How well do first-principles methods describe inverse Heusler Mn2CoAl?

Net moment
- calculated, SCAN: 1.97 μB/atom
- calculated, MVS: 2 μB/atom
- calculated, TASK: 2 μB/atom
- calculated, r2SCAN+rVV10: 2.008 μB/atom
- calculated, r²SCAN: 2 μB/atom
- experiment: 0.515 μB (saturation moment per atom, polycrystal, 5 K, SQUID VSM magnetisation)
- experiment: 0.4825 μB (saturation moment per atom, polycrystal, spontaneous magnetisation from isotherms at 2 K up to 10 T)
- experiment: 0.487 μB (saturation moment per atom, inverse Heusler, arc-melted)